DFT results

[HSE] low quartz (SiO2), (0001)-plane biaxial strain: -1%: computed smallest direct gap = 8.017 eV [lab value: unstrained SiO2 (P42/mnm): optical gap = 8.75 eV (single crystal, 290 K, optical absorption threshold)]
[LDA] monoclinic B3N2P (Cm, No. 8), +2.4% strain along the [010] axis, no transverse cell relaxation: harmonic average of the effective mass of holes over crystal directions = 0.538 m₀
[GGA-PBEsol] TiO2 (Fm-3m), on the lattice of ZrO2: computed electronic band gap = 0.95 eV [lab value: unstrained TiO2 (anatase, I41/amd): band gap = 3.2 eV]
[MACE-MPA-0 (machine-learned potential)] CoNi4Si10 (I4/m), +1% biaxial strain in the (001) plane: cell volume per atom = 13.4 Å3/atom
[GGA-PBE] monoclinic GeSi2N4 (Cc, No. 9), -3% biaxial strain parallel to (001), zero out-of-plane strain: CBM effective mass = 0.74 m₀
[GFN1-xTB (tight binding)] W2Zr2Se7Te (P3m1) (remark: doubtful: it relaxed to a cell whose proportions differ from the given one's by over 8%; without LO-TO splitting): maximum zone-center phonon frequency (no LO-TO splitting) = 271 1/cm
[GGA-PBEsol] orthorhombic Li2In3Sn2Pb (Pmmm, No. 47), (001)-plane biaxial strain: +1.5%: N(EF) = 0.443 states/eV per atom
[BLYP] hexagonal VMoS4 (P-6m2, No. 187) (remark: doubtful: it includes the strain energy of another functional's geometry): ΔEf = -0.75 eV atom⁻¹
[MACE-MPA-0 (machine-learned potential)] zinc-blende SiGe (F-43m): Voigt–Reuss–Hill shear modulus = 42.90 GPa, VRH Young's modulus = 108.2 GPa, E − E(Imm2) = 13.31 meV per atom
[GGA-PBEsol] K2AgGaF6 (Fm-3m): calculated density = 3.986 g/cm^3, mean distance to the closest neighbouring atom = 2.171 Å, cell parameter a = 8.509 Å, mean bond length between the Ga site and its 6 nearest neighbours = 1.903 Å
[GGA-PBE] trigonal SnSi2 (P3m1, No. 156): Voigt–Reuss–Hill shear modulus = 41.94 GPa, VRH Young's modulus = 103.0 GPa, second-order elastic constant C11 = 121.9 GPa, second-order elastic constant C12 = 34.98 GPa, second-order elastic constant C13 = 29.15 GPa, second-order elastic constant C33 = 137.3 GPa
[PBE+U] orthorhombic SrEu2Rh8B6 (Fmmm, No. 69): cell volume per atom = 14.1 Å3/atom
[MACE-MPA-0+D3(BJ) (machine-learned potential)] zinc-blende AlN: Voigt–Reuss–Hill shear modulus = 118.3 GPa, VRH Young's modulus = 299.0 GPa, second-order elastic constant C11 = 300.7 GPa, second-order elastic constant C12 = 165.5 GPa, second-order elastic constant C44 = 172.2 GPa, ν_VRH = 0.263 [lab value: AlN (P63mc): shear modulus = 131 GPa (ceramic, average over several tests, plate impact tests), Young's modulus = 310 GPa (ceramic, 99.8% purity); AlN (hexagonal, P63mc): Poisson's ratio = 0.25 (ceramic)]
[rSCAN] cubic Al4SbAs3 (P-43m, No. 215): second-order elastic constant C44 = 52.89 GPa, ν_VRH = 0.252, HV (empirical estimate) = 6.240 GPa, longitudinal wave velocity of the polycrystalline aggregate = 5.683 km s⁻¹, S-wave velocity of the polycrystalline material = 3.272 km s⁻¹, Debye temperature from elastic constants = 372.8 K
[GGA-PBE] rhombohedral ScGaN2 (R-3m, No. 166): Debye temperature from elastic constants = 610.0 K
[GGA-PBEsol] Mg2Zn2S3Se (P3m1) (remark: without LO-TO splitting): maximum zone-center phonon frequency (no LO-TO splitting) = 376 1/cm